cubic K2TlBiCl6 [No. 225] by GGA-PBEsol => lowest Γ-point phonon frequency excluding acoustic modes (imaginary reported as negative) -63.09 cm-1
trigonal EuCdZnP2 [No. 156] by MACE-MPA-0 (machine-learned potential) => bulk modulus 62 GPa
orthorhombic Zr2SiAs [No. 31] by PBE+rVV10L => formation energy per atom -0.89 eV per atom
fluorite-type AuAl2, +0.8% uniaxial strain along [001] by GGA-PBE => lowest Γ-point phonon frequency excluding acoustic modes (imaginary reported as negative) 217.7 cm-1
BiAs3Se2Te4 [Imm2] by GGA-PBEsol => formation energy per atom 0.04 eV per atom
trigonal ordered Ge0.2Si0.8C [No. 156], -0.5% biaxial strain in the (0001) plane by GGA-PBEsol => strain perpendicular to the (0001) plane 0.101 %
rutile (TiO2) by GGA-PBEsol => mass per unit volume 4.274 g/cm³, mean nearest-neighbor separation 1.943 Å, a 4.594 Å, unit cell dimension c 2.940 Å, minimum distance from Ti to any other atom 1.943 Å; vs observed: density 4.25 g/cm³ (rutile, synthetic), a = 4.593 Å (rutile)
hexagonal ordered W0.5Mo0.5Se2 [No. 187], +1.6% biaxial strain in the (0001) plane by PBE+D3(BJ) (remark: without LO-TO splitting) => highest optical phonon frequency at Γ 344 cm-1
bcc Fe by GGA-PBE => density of electronic states g(E) within roughly 0.2 eV on either side of the Fermi level 0.959 states/eV per atom, average Fermi velocity 3.956 10⁵ m/s, spin polarization near the Fermi level 47.80 %, arithmetic mean of the Voigt and Reuss shear moduli 86.46 GPa, Hill-averaged Young's modulus 225.7 GPa, second-order elastic constant C11 278.6 GPa; vs observed: shear modulus 81 GPa (bcc), Young's modulus 210 GPa (welded), C11 237 GPa (bcc, 250 K)
trigonal ordered In0.5Ga0.5N [No. 156] by GW (G0W0 from PBE) => calculated band gap E_g 0.87 eV; vs observed: In0.5Ga0.5N (alloy, wurtzite, P63mc): band gap 1.75 eV (film, 295 K, optical absorption)
WCrGe2Si2 [Amm2] by MACE-MPA-0 (machine-learned potential) => arithmetic mean of the Voigt and Reuss shear moduli 127.0 GPa, Hill-averaged Young's modulus 305.4 GPa
orthorhombic Fe2CoPtNi4 [No. 25] by optB88-vdW => magnetization M 1.27 Bohr magnetons per atom
NaN3 [C2/m] by rev-vdW-DF2 => atomic volume 14.1 Å3/atom
monoclinic NbTiV2O8 [No. 6] by GGA-PBE => density of electronic states g(E) within roughly 0.4 eV on either side of the Fermi level 0.361 states/eV per atom, spin polarization near the Fermi level 91.29 %, highest spin magnetic moment among all atomic sites 1.428 μ_B
tetragonal SnAl2HfO6 [No. 123] by GGA-PBEsol (remark: doubtful: it includes the strain energy of another functional's geometry) => formation energy per atom -2.59 eV per atom
trigonal ordered Ge0.9375Si0.0625 [No. 156], +2.4% biaxial strain in the (0001) plane by GGA-PBE => atomic volume 24.7 Å3/atom
spinel MnIn2O4, -1.5% biaxial strain in the (001) plane by AM05+U => magnetization M 0.00 Bohr magnetons per atom
hexagonal Ti6ZnSn [No. 187], +0.5% biaxial strain in the (11-20) plane by GGA-PBEsol => strain energy 0.336 meV atom⁻¹, mean in-plane stress (negative in compression) 1.034 GPa
ordered W0.5Mo0.5S2, 2D slab, +1% biaxial strain in its plane by GLLB-SC => m_h* (harmonic average over directions) 1.858 m_e
ScCl3, 2D slab by GGA-PBEsol => conduction band minimum below the vacuum level 4.22 eV
Hf2ZrSiO8 [R3m] by GGA-PBE (remark: doubtful) => m_h* (harmonic average over directions) 1.418 m_e
trigonal Ti3Ta3Al2C4 [No. 156] by MACE-MPA-0 (machine-learned potential) => arithmetic mean of the Voigt and Reuss shear moduli 127.1 GPa, Hill-averaged Young's modulus 312.7 GPa, second-order elastic constant C11 386.1 GPa, second-order elastic constant C12 113.5 GPa, second-order elastic constant C13 109.8 GPa, second-order elastic constant C33 310.0 GPa
rhombohedral ordered Ge0.2Si0.8 [No. 166] by GGA-PBEsol => atomic volume 20.5 Å3/atom
HfZrCl8 [P2], at 8 GPa by MACE-MPA-0+D3(BJ) (machine-learned potential) => atomic volume 21.6 Å3/atom